At the DFT-PBEsol level, a Ni-for-Ge substitution (Ni$_{\mathrm{Ge}}$) in orthorhombic MgGeN$_2$ (1 out of 8) shows a calculated widest gap near the Fermi level of 1.246 eV and a calculated gap between filled and empty levels of 0.097 eV. When MgGeN2 (Pna21) is measured, the band gap is 4.28 eV (film, optical transmittance).
At the MN15 level, Mg$_2$Al$_4$Ti$_2$SO$_{11}$ (P1, triclinic) (dopants far apart) shows a calculated widest gap near the Fermi level of 5.617 eV and a calculated gap between filled and empty levels of 5.617 eV.
According to PBE0, a Hf-for-W substitution (Hf$_{\mathrm{W}}$) in 2H-WTe$_2$ (P6$_3$/mmc, hexagonal) (1 out of 8) (remark: doubtful) has a calculated widest gap near the Fermi level of 0.777 eV and a calculated gap between filled and empty levels of 0.777 eV. In the lab, WTe2 (1T', 6-layer polytype) shows a band gap of 0.06 eV (quantum spin Hall monolayer on bilayer graphene/6H-SiC, scanning tunneling spectroscopy).
At the r2SCAN+rVV10 level, Se substituting for P (next to 1 Al and 3 In) in InAl3P2As2 (P3m1) (1 in 18) shows a calculated widest gap near the Fermi level of 1.882 eV and a calculated gap between filled and empty levels of 0.000 eV.
At the HISS level, a Ti-for-In substitution (Ti$_{\mathrm{In}}$) in In$_2$Si$_2$O$_7$ (C2/m, monoclinic) (1 out of 8) (remark: doubtful) shows a calculated widest gap near the Fermi level of 3.744 eV.
According to r2SCAN+D4, BeZnTe2 (P3m1) has a calculated widest gap near the Fermi level of 2.122 eV and a calculated gap between filled and empty levels of 2.122 eV.
At the vdW-DF-C09 level, Co substituting for Zn in spinel ZnGa2O4 (Fd-3m) (1 in 4) (remark: doubtful) shows a calculated widest gap near the Fermi level of 0.953 eV.
According to revPBE0, In$_3$Ga$_2$N$_5$ (Cm, monoclinic) has a calculated widest gap near the Fermi level of 1.760 eV and a calculated gap between filled and empty levels of 1.760 eV.
According to PBEsol0, P substituting for S (site 5 of 5) in Cd6S5Se (P1) (1 in 10) (remark: doubtful: a hybrid seldom loses a moment, so this one has probably kept a false state from its start) has a calculated widest gap near the Fermi level of 1.639 eV, a calculated gap between filled and empty levels of 0.000 eV, a net spin moment of the cell of 0.000 μB and a largest spin moment on one atom of 0.000 μB.
At the DFT-HSE06 level, Pb3Cd5S6Te2 (Cm) shows a calculated widest gap near the Fermi level of 1.660 eV and a calculated gap between filled and empty levels of 1.660 eV.
According to DD-r2SCANH, a Te-for-vanadium substitution (Te$_{\mathrm{V}}$) in Ca$_3$V$_2$O$_8$ (C2/m, monoclinic) (1 out of 8) (remark: doubtful) has a calculated widest gap near the Fermi level of 3.438 eV. Measurements on undoped Ca3V2O8 (R3c) find an optical gap of 3.5 eV (fundamental absorption boundary, optical absorption).
At the DFT-HSE06 level, antiferrodistortive SrTiO$_3$ shows a calculated widest gap near the Fermi level of 3.317 eV and a calculated gap between filled and empty levels of 3.317 eV. Measurements on SrTiO3 (I4/mcm) find a band gap of 3.26 eV (perovskite, single crystal, 3 K, optical absorption).
According to DFT-HSE06, NbAsO$_5$ (P4/n, tetragonal) has a calculated widest gap near the Fermi level of 5.174 eV and a calculated gap between filled and empty levels of 5.174 eV.
According to B1WC, a neutral Zn-on-Be antisite defect (Zn$_{\mathrm{Be}}$) (site 1 of 2) in Be$_2$ZnTe$_3$ (Cc, monoclinic) (36 atoms per supercell) has a calculated widest gap near the Fermi level of 2.726 eV and a calculated gap between filled and empty levels of 2.726 eV.
According to DFT-r2SCAN, 1T-HfSe2 (P-3m1) has a calculated widest gap near the Fermi level of 0.818 eV and a calculated gap between filled and empty levels of 0.818 eV. In the lab, it shows a band gap of 1.13 eV (n-type).
According to DFT-HSE06, a neutral S vacancy (V$_{\mathrm{S}}$) in eldfellite (NaFeS$_2$O$_8$) (36 atoms per supercell) (remark: not the ground state) has a calculated widest gap near the Fermi level of 2.686 eV, a calculated gap between filled and empty levels of 2.686 eV, a net spin moment of the cell of 15 μB and a largest spin moment on one atom of 4.193 μB.